Calculated properties

[DFT (r2SCAN)] Al2 Ga3 Sc1 (No. 164), (01-11) facet: workfunction = 4.13 eV
[r²SCAN+rVV10] Cs6 O1 Sn1 (No. 160), (11-20) facet (remark: perhaps lowered by a distortion): E_surf = 0.18 J/m2
[r²SCAN+rVV10] F35 N2 O1 P7 (No. 156): D_calc = 2.59 g/cm3, signed distance to the hull of all other phases (positive above) = 21 meV atom⁻¹, cohesive energy (E_coh) = 4.15 eV per atom
[r²SCAN+rVV10] NaBiTiO4 (Pca21): minimum splitting between the top two valence bands near the VBM = 0.00 eV, minimum eigenvalue of the hole effective-mass tensor = 0.73 m_0, depth of the highest opposite-spin valence state below the valence band maximum = 0.00 eV, energy separation between the highest and second-highest valence bands at the VBM k-point = 0.00 eV
[hybrid DFT (HSE06)] PbCl2-type CaF2: theoretical Eg (direct) = 10.02 eV; vs measured: CaF2 (Fm-3m): smallest direct gap 12.1 eV (far-UV reflectance)
[DFT (r2SCAN)] Y3Ir (Pnma): magnetic moment per atom = 0.00 Bohr magnetons per atom
[DFT (r2SCAN)] Au2 Pt1 Y1 (No. 59): formation energy = -0.84 eV per atom
[r²SCAN+rVV10] half-Heusler HfCoSb: compression modulus = 158 GPa
[DFT (r2SCAN)] C3 Hf2 Pb2 Y2 (No. 164), spin-unpolarized: mean atomic volume = 18.5 A^3/atom
[r²SCAN+U] NiO2 (Fd-3m), (311) surface, no spin: E_surf = 1.81 J/m2
[DFT (r2SCAN)] B3 Fe10 Ga1 (No. 225): mean atomic volume = 10.8 A^3/atom
[r²SCAN+rVV10] CaGaN (P4/nmm): formation energy = -0.91 eV per atom